First-principles data

1. Pb$_{2}$GeMgTe$_{4}$ in No. 65, at p = 6 GPa: r²SCAN a-axis lattice constant 8.590 Å, length of lattice vector b 12.13 Å, length of lattice vector c 4.308 Å, calculated density 7.558 g/cm³, average nearest-neighbour interatomic distance 3.020 Å, minimum first-shell distance around Pb 3.034 Å
2. Mg$_{2}$Ti$_{2}$Ir$_{2}$InAl in No. 115, biaxially strained by -1% in the (001) plane: HSE06 a-axis lattice constant 4.389 Å, length of lattice vector c 6.451 Å, calculated density 8.961 g/cm³, average nearest-neighbour interatomic distance 2.693 Å, minimum first-shell distance around Ti 2.663 Å, first-shell Ti bond distance (max.) 3.226 Å
3. Ba$_{2}$Zn$_{2}$GeSn in No. 187, under uniaxial strain of -3% in the [0001] direction: r²SCAN a-axis lattice constant 4.595 Å, length of lattice vector c 9.610 Å, calculated density 5.639 g/cm³, average nearest-neighbour interatomic distance 2.944 Å, minimum first-shell distance around Zn 2.653 Å, first-shell Zn bond distance (max.) 2.653 Å
4. Sr$_{3}$Cu$_{2}$Zn$_{2}$As$_{4}$ in No. 164, biaxially strained by -1.2% in the (0001) plane: r²SCAN a-axis lattice constant 4.189 Å, length of lattice vector c 15.94 Å, calculated density 5.624 g/cm³, average nearest-neighbour interatomic distance 2.661 Å, minimum first-shell distance around Zn 2.524 Å, first-shell Zn bond distance (max.) 2.599 Å
5. HoMn$_{2}$ in No. 227: PBEsol a-axis lattice constant 7.033 Å, calculated density 10.49 g/cm³, average nearest-neighbour interatomic distance 2.630 Å
6. thortveitite-type Sc$_{2}$Si$_{2}$O$_{7}$: PBEsol a-axis lattice constant 6.487 Å, length of lattice vector b 8.505 Å, length of lattice vector c 4.713 Å, calculated density 3.378 g/cm³, average nearest-neighbour interatomic distance 1.721 Å, ∠(a, c) of the conventional cell 102.6 °; vs experiment: a = 6.505, b = 8.501, c = 4.68 Å (295 K, powder X-ray diffraction, on the paper's own axes), density = 3.3 g/cm³ (thortveitite)
7. Cs$_{3}$RbOI$_{2}$ in No. 71: HSE06 a-axis lattice constant 5.735 Å, length of lattice vector b 5.906 Å, length of lattice vector c 19.16 Å, calculated density 3.859 g/cm³, average nearest-neighbour interatomic distance 3.148 Å, minimum first-shell distance around Rb 2.867 Å
8. ZrHf$_{4}$Co in No. 123, under uniaxial strain of -2.4% in the [001] direction: r²SCAN a-axis lattice constant 3.198 Å, length of lattice vector c 11.67 Å, calculated density 12.03 g/cm³, average nearest-neighbour interatomic distance 2.916 Å, minimum first-shell distance around Zr 3.180 Å, first-shell Zr bond distance (max.) 3.198 Å